Simulation summary

We ran DFT (PBE) on TaAgCuAl [P4mm, tetragonal] and found that its volume per atom is 15.6 A^3/atom. As measured, WC (P-6m2) has a volume of 10.38 Å³/atom (diffraction). We ran r2SCAN meta-GGA on δ-WC and found that its volume per atom is 10.4 A^3/atom.